Calculated properties

Compound; Symmetry; Case; experiment; Functional; Result
Al3P2As; I-4m2, No. 119; (001)-plane biaxial strain: +3%; -; r2SCAN; theoretical minimum direct band gap 2.053 eV
ordered Cd0.75Zn0.25Te; Amm2, No. 38; +3% axial strain along [100] at fixed cross-section; -; PBEsol; theoretical minimum direct band gap 0.560 eV
SrSnF6; P312, No. 149; -; -; r²SCANh; theoretical minimum direct band gap 7.710 eV
SrLaAuS3; Cmcm, No. 63; in the unit cell of SrYAuS3; -; DD-r²SCANH+SOC; theoretical minimum direct band gap 2.759 eV
BClBrI; P2_1/m, No. 11; P = 1 GPa; -; RS-DDH; theoretical minimum direct band gap 5.747 eV
GaAl4As5; I-4; -; -; LAK; theoretical minimum direct band gap 2.721 eV
InSbSSe2; P3m1, No. 156; -; -; DD-RSH-CAM; theoretical minimum direct band gap 0.834 eV
ScGe2GaSeS4; Cm, No. 8; in the unit cell of ScGe2SbSeS4; -; evGW0@r²SCAN; theoretical minimum direct band gap 1.572 eV
Rb2AgRhH6; P-3m1, No. 164; -; -; GW (G₀W₀@HSE06); theoretical minimum direct band gap 4.599 eV
K2CdGeSe4; I-4, No. 82; -; -; HSE06; "theoretical minimum direct band gap 2.560 eV; directionally averaged hole effective mass (harmonic mean) 0.766 m0"
hexagonal CdS; -; uniaxial [1-100] strain of -1.5%; unstrained CdS (P63mc): band gap 2.42 eV (bulk); PBEsol0; theoretical minimum direct band gap 2.429 eV
stannite-type Cu2HgSnTe4; -; -; -; B3LYP; theoretical minimum direct band gap 0.618 eV
Pb2O3; P2_1/c, No. 14; +3% axial strain along [100] at fixed cross-section; -; DD-RSH-CAM; theoretical minimum direct band gap 2.558 eV
ordered GaP0.6As0.4; I-4m2, No. 119; -; GaP0.6As0.4 (alloy, F-43m): smallest direct gap 2.16 eV (polycrystal, 1e+17 carriers per cm³, 300 K, electroreflectance); r²SCAN+rVV10; theoretical minimum direct band gap 1.606 eV
α-V2O5; Pmmn; -; smallest direct gap 2.3 eV (powder, diffuse reflectance); DD-r²SCANH; theoretical minimum direct band gap 4.299 eV
Ca4PSbO; I4mm, No. 107; -; -; DD-r²SCANH; theoretical minimum direct band gap 2.306 eV
Cs3SO4H; P-43m, No. 215; in the unit cell of Cs3SO4F; -; HSE06; theoretical minimum direct band gap 4.114 eV
H4NF; P-43m; +3% shear strain between [110] and [001]; -; SCAN0; "theoretical minimum direct band gap 10.15 eV; strain energy per atom 0.437 meV/atom; shear stress τ 0.780 GPa"
Ti3GeO8; Pmmm, No. 47; in the unit cell of Sn3GeO8; -; HSE06; theoretical minimum direct band gap 2.414 eV
RbKNaSb; F-43m, No. 216; -; -; WC; theoretical minimum direct band gap 0.780 eV
rhombohedral Al4C3; R-3m, No. 166; (10-10)-plane biaxial strain: +2%; -; HSE06; theoretical minimum direct band gap 2.850 eV
SnPt2S4Se2; P3m1, No. 156; uniaxial [1-100] strain of -3%; -; HSE06+D3(BJ); "theoretical minimum direct band gap 1.426 eV; strain energy per atom 8.737 meV/atom; uniaxial stress σ (positive in tension) -4.697 GPa"
NaGaSn; P6_3/mmc, No. 194; -; -; HSE06; theoretical minimum direct band gap 0.693 eV
CdBeSSe; Pmn2_1, No. 31; +2.4% biaxial strain parallel to (001), zero out-of-plane strain; -; TASK; theoretical minimum direct band gap 3.331 eV
Al2In2PAsSb2; Cm; -; -; HSE06; theoretical minimum direct band gap 0.422 eV
Ca2Cd2AsS2Cl; Imm2, No. 44; in the unit cell of Ca2Mg2AsS2Cl; -; r²SCAN+D3(BJ)-ATM; theoretical minimum direct band gap 1.236 eV
Na4Au2PSb; Amm2, No. 38; -; -; GW (G₀W₀@r²SCAN); theoretical minimum direct band gap 0.778 eV
ZnPbO3; R-3, No. 148; -; -; HSE06; theoretical minimum direct band gap 1.394 eV
Li2CdSnBr6; R3, No. 146; -; -; evGW0@r²SCAN; theoretical minimum direct band gap 4.357 eV
Sr2AsBr; R-3m, No. 166; +3.6% biaxial strain parallel to (0001), zero out-of-plane strain; -; PBE0; theoretical minimum direct band gap 2.653 eV
TeSe3O; P1; +2% biaxial strain in the (010) plane, other dimensions held; -; HSE06; theoretical minimum direct band gap 2.332 eV
Rb3CdH5; I4/mcm, No. 140; -; -; revM06; theoretical minimum direct band gap 5.737 eV